Calculated properties

AgAlO2 in No. 194, In-for-Ag substitution, 12.5% In doping by HSE12s → calculated largest eigenvalue gap in the neighborhood of the Fermi level 0.694 eV, calculated HOMO-LUMO gap 0.396 eV [experiment: undoped AgAlO2 (β, cristobalite type): band gap 2.95 eV]
chalcopyrite AgAlS2 in I-42d by HSE06 → calculated largest eigenvalue gap in the neighborhood of the Fermi level 3.142 eV, calculated HOMO-LUMO gap 3.142 eV [experiment: band gap 3.13 eV (single crystal, room-temperature gap)]